| crystal | space group | case | functional | remark | result | experiment |
|---|---|---|---|---|---|---|
| triclinic Au2CuAlTe4 | P1 | - | MS-B86bl | doubtful: it includes the strain energy of another functional's geometry | ΔE_f -0.18 eV atom⁻¹ | - |
| rhombohedral Rb2K2HgP2 | R-3m | - | DFT-r2SCAN | - | C13 6.87 GPa; C33 42.43 GPa; C44 5.81 GPa; Poisson's ratio (Voigt–Reuss–Hill average) 0.286; longitudinal sound velocity v_l (polycrystalline) 2.959 km/s; isotropic aggregate V_S 1.620 km/s | - |
| V2GaC MAX phase | - | -1.2% biaxial strain in the (10-10) plane | DFT-PBEsol | - | electronic density of states near the Fermi level (within about 0.2 eV) 0.551 states/eV per atom; energy difference ΔE with respect to the unstrained lattice 4.443 meV/atom; mean biaxial stress (tension positive) -5.161 GPa | - |
| tetragonal Ti4TaSi5 | P4/mmm | - | PET-OMat-S (machine-learned potential) | - | ΔE_f -0.43 eV atom⁻¹ | - |
| orthorhombic MnFeGe | Pmmn | +2.4% biaxial strain in the (001) plane, other dimensions held | DFT-r2SCAN | - | net magnetic moment μ 1.92 Bohr magnetons per atom | - |
| Ba2CoWO6 | Fm-3m | - | DFT-PBEsol | - | electronic density of states near the Fermi level (within about 0.2 eV) 0.465 states/eV per atom; electron spin polarization in an energy window around E_F -99.92 %; max. atomic spin moment m_s 2.587 μB | ordered moment = 2 μB (cubic double perovskite, rock-salt ordered, powder, for Co, 2 K, neutron diffraction) |
| triclinic CI5NS2 | P-1 | - | DFT (LDA) | doubtful | electron effective mass m* 3.61 m_e | - |
| hexagonal Sc3CoSn3Ge2 | P-62m | - | DFT-HSE06 | - | calculated E_g 0.00 eV | - |
| orthorhombic TaMoAsSb | Imm2 | - | DFT-PBEsol | - | ΔE_f -0.09 eV atom⁻¹ | - |
| tetragonal SrPt2As | I-42d | - | PET-MAD-S 1.6 (machine-learned potential) | - | volume per atom 27.1 Å^3/atom | - |
| VFeCoNi | Pmmm | on the lattice of VRuCoNi | DFT (LDA) | doubtful | net magnetic moment μ 0.44 Bohr magnetons per atom | - |
| rhombohedral NaLi2Rh3S6 | R-3 | +1.6% uniaxial strain along [0001] | DFT-PBEsol | - | calculated smallest valence-to-conduction band gap at the same k-point 0.977 eV | - |
| tetragonal GdVO4 (gadolinium orthovanadate) | I41/amd | - | DFT-r2SCAN | - | net magnetic moment μ 1.17 Bohr magnetons per atom | - |
| tetragonal Ta2Co12AlGa | I4/mmm | - | DFT-PBEsol | - | volume per atom 11.3 Å^3/atom | - |
| MgZr4N5 | Immm | +1.5% biaxial strain in the (001) plane | DFT-r2SCAN | - | a-axis lattice constant 3.276 Å; b-axis length 4.602 Å; c-axis length 15.96 Å; ρ 6.339 g/cm³; mean NN distance 2.282 Å; d_min(Mg–first shell) 2.283 Å | - |
| tetragonal NbAs (niobium monoarsenide) | I41md | +0.75% shear strain between [100] and [001] | mBEEF | - | calculated E_g 0.00 eV | unstrained NbAs (I41md): band gap = 0 eV (metallic, no gap) |
| monoclinic SrSnP2O8 | C2/m | - | DFT-PBEsol | - | ΔE_f -2.46 eV atom⁻¹ | - |
| MnGe4S5 | I4 | spins alternating (110) planes | DFT-PBEsol | - | ρ 4.514 g/cm³; mean NN distance 2.537 Å | - |
| NiVO4 | Imma | -2.4% biaxial strain in the (001) plane | DFT-PBEsol | doubtful | volume per atom 9.1 Å^3/atom | - |
| monoclinic WTaMoRu5 | Cm | - | PET-OMat-S (machine-learned potential) | - | ΔE_f -0.08 eV atom⁻¹ | - |
| PbO2 | Pnma | +1% uniaxial strain along [010] | DFT-r2SCAN | - | energy difference ΔE with respect to the unstrained lattice 0.434 meV/atom; tension-positive uniaxial stress 1.195 GPa | - |
| trigonal In4Ga2Te3Se3 | P3m1 | - | N12-SX | - | calculated smallest valence-to-conduction band gap at the same k-point 1.050 eV | - |
| tetragonal Cd4Sb2S | I4/mmm | - | r2SCAN+SOC | - | electronic density of states near the Fermi level (within about 0.2 eV) 0.326 states/eV per atom | - |
| tetragonal Ti10Mn8FeMo | I4/mmm | - | DFT-r2SCAN | doubtful: the cells may be in different spin or electronic states, so their differences needn't come from the stated change | ΔE_f -0.05 eV atom⁻¹ | - |
| rhombohedral Rh2CoCuAl4 | R-3m | - | DFT-PBEsol | - | ΔE_f -0.72 eV atom⁻¹ | - |
| MnP-type palladium monogermanide | Pnma | at 2.5 GPa | DFT-r2SCAN | - | volume per atom 15.9 Å^3/atom | PdGe (Pnma) at ambient pressure: volume = 15.75 Å³/atom (diffraction) |
| tetragonal Ta3Ni4 | I4/mmm | -2% uniaxial strain along [100] | DFT-r2SCAN | - | volume per atom 13.6 Å^3/atom | - |
| orthorhombic strontium zirconium oxide | Pnma | +3% biaxial strain in the (100) plane | DFT-r2SCAN | - | electron effective mass m* 0.64 m_e | - |
| ZrCu4Al8 | I4/mmm | - | DFT-HSE06 | - | calculated E_g 0.00 eV | - |
| tetragonal TiMn | P4/nmm | - | DFT-PBEsol | - | frequency of the lowest Γ-point optical mode (negative values denote imaginary frequencies) 150.0 1/cm | - |
| HfNbCrN3 | C2/c | - | DFT-HSE06 | doubtful: it includes the strain energy of another functional's geometry | ΔE_f -1.15 eV atom⁻¹ | - |
| tetragonal Hf4MnFe3 | P4/mmm | - | PET-OMat-S (machine-learned potential) | - | ΔE_f -0.30 eV atom⁻¹ | - |